First-principles data

trigonal HfSnZr [P31m]
functional: rev-vdW-DF2
near-Fermi-level density of states (DOS, window half-width ≈ 0.4 eV): 0.629 states/eV per atom

rhombohedral B2CaO6Si [R-3]
functional: PBEsol
single-crystal elastic constant C13: 81.52 GPa
single-crystal elastic constant C33: 168.7 GPa
single-crystal elastic constant C44: 51.83 GPa
VRH Poisson's ratio: 0.272

rhombohedral Ba8IrSr6 [R-3], (0001) slab, 14.1 Å slab
functional: PBEsol
work function: 2.5 eV

Sr3V2O8 [R-3m]
functional: PBEsol
bulk modulus B_0: 90 GPa

monoclinic Al2GeMgO6 [C2/c]
functional: LDA
average electron effective mass: 0.42 m₀

tetragonal AgHg2InTe4 [I-42m], Cd_Hg center, 1 out of 8
functional: HSE06
calculated widest DOS gap near the Fermi level E_F: 0.531 eV
calculated E_LUMO − E_HOMO: 0.531 eV

tetragonal BiGaNi5 [P4/mmm]
functional: r²SCAN
lattice constant a: 3.604 Å
c-axis lattice parameter: 7.239 Å

hexagonal GePdPt [P6_3mc], (10-10) slab, 7.1 Å slab
functional: PBEsol
surface formation energy: 1.9 J/m2

V2MoMn [P4/mmm], neutral Mo vacancy, 32-atom cell
functional: LDA
near-Fermi-level density of states (DOS, window half-width ≈ 0.4 eV): 0.777 states/eV per atom

tetragonal AlNTi [I-4m2], V_Ti⁰ center, supercell size: 30 atoms
functional: r²SCAN
mean outward relaxation of the nearest neighbours around the defect: 0.041 Å
maximum displacement of a host atom from its unrelaxed position: 0.176 Å

rhombohedral CoPt2Rh [R-3m]
functional: PET-OMat-S (machine-learned potential)
G_VRH: 99.96 GPa
aggregate Young's modulus Y (VRH): 259.0 GPa
single-crystal elastic constant C11: 370.6 GPa
single-crystal elastic constant C12: 151.2 GPa
single-crystal elastic constant C13: 123.8 GPa
single-crystal elastic constant C33: 363.6 GPa

triclinic NbRh5ScZr5 [P1], far configuration
functional: SG4
remark: doubtful: it includes the strain energy of another functional's geometry
pair interaction energy (negative = attractive): -0.113 eV

tetragonal RuSi3Sr [I4mm], As_Si center (4-fold site), 1 out of 27
functional: AM05
remark: doubtful: it includes the strain energy of another functional's geometry
substitution energy E_sub: -0.1 eV

tetragonal Al3Ni2Ta [P4/mmm]
functional: SevenNet-l3i5 (machine-learned potential)
cell volume per atom: 13 Å³ per atom

tetragonal BaBiLa [I4/mmm], La_Ba⁰ center, supercell size: 30 atoms
functional: vdW-DF
near-Fermi-level density of states (DOS, window half-width ≈ 0.4 eV): 1.132 states/eV per atom

tetragonal Au3Pt [I4/mmm], (100) slab, 10.3 Å slab
functional: r²SCAN
surface formation energy: 1.3 J/m2

Cd5STe4 [Cm], Li substituting for Cd (site 1 of 5), 1 in 15
functional: r²SCAN
lattice constant a: 7.782 Å
lattice constant b: 4.496 Å
c-axis lattice parameter: 18.84 Å
average distance from the dopant site to its 4 nearest neighbors: 2.639 Å
atomic volume change ΔΩ/Ω_0: -1.825 %

triclinic Cu3Nb2O8 [P-1], Ga_Nb center, 1 out of 4
functional: HSE06
remark: not the ground state
calculated widest DOS gap near the Fermi level E_F: 2.119 eV
calculated E_LUMO − E_HOMO: 2.119 eV
largest local spin magnetic moment μ_spin: 0.758 μ_B
experiment: Cu3Nb2O8 (P-1): band gap = 2.5 eV (film, 145 nm, 295 K, UV-vis absorption edge)

cubic AlMoV6 [Pm-3], Sn_Al center, 1 out of 4
functional: HSE06
near-Fermi-level density of states (DOS, window half-width ≈ 0.4 eV): 0.681 states/eV per atom

monoclinic S3Zr [P2_1/m], free-standing 2D crystal, thickness 1 layer
functional: r2SCAN+D3(BJ)
calculated minimum direct band gap: 1.539 eV
experiment: bulk S3Zr (ZrSe3 type, P21/m): smallest direct gap = 2.57 eV (single crystal, E perpendicular to b, optical absorption)

ScTiO [P4/nmm]
functional: MS0
remark: doubtful: it includes the strain energy of another functional's geometry
formation energy: -2.0 eV/atom

trigonal H3Lu [P-3c1], V_H⁰ center (next to 9 H and 3 Lu), supercell size: 24 atoms
functional: PBEsol
largest local spin magnetic moment μ_spin: 0.053 μ_B

rhombohedral Cl6K2SnSr [R3], Ba_K center (site 2 of 2), 1 out of 6
functional: LDA
calculated widest DOS gap near the Fermi level E_F: 2.497 eV
calculated E_LUMO − E_HOMO: 0.632 eV

tetragonal BiCu2LaO2Se2 [P4mm], Sb_Bi center, 1 out of 4
functional: HSE06
remark: doubtful: it includes the strain energy of another functional's geometry
substitution energy E_sub: 0.2 eV

tetragonal GeS2 [I-42d], Ir_Ge center, 1 out of 10
functional: DD-RSH-CAM
net μ_spin per cell: 1 μ_B
largest local spin magnetic moment μ_spin: 0.542 μ_B

hexagonal N2W [P6_422], (11-20) slab, 12.6 Å slab
functional: HISS+SOC
remark: doubtful: it includes the strain energy of another functional's geometry
surface formation energy: 3.0 J/m2

orthorhombic BrI5Ti2 [Amm2], Se_I center (site 2 of 3), 1 out of 20
functional: LDA
net μ_spin per cell: 1.023 μ_B
largest local spin magnetic moment μ_spin: 0.360 μ_B

cubic AgPdZn2 [Fm-3m], (110) slab, 4.3 Å slab
functional: TM
remark: doubtful
near-Fermi-level density of states (DOS, window half-width ≈ 0.2 eV): 0.310 states/eV per atom

Ga7P4As3 [Cm], Mg substituting for Ga (site 7 of 7), 1 in 14
functional: optB86b-vdW
remark: doubtful: it includes the strain energy of another functional's geometry
substitution energy E_sub: 0.4 eV

cubic BaNbO3, Re_Nb center, 1 out of 8
functional: PBEsol
substitution energy E_sub: 3.6 eV

tetragonal Cu2PSe4 [I-42m]
functional: PBEsol+D3(BJ)
near-Fermi-level density of states (DOS, window half-width ≈ 0.4 eV): 0.647 states/eV per atom

monoclinic Al5Mo [C2/c], Mn_Al center (next to 9 Al and 3 Mo), 1 out of 30
functional: PBEsol+DMFT
largest local d moment surviving at long times in the paramagnet: 3.192 μ_B
largest instantaneous d-electron local moment: 3.399 μ_B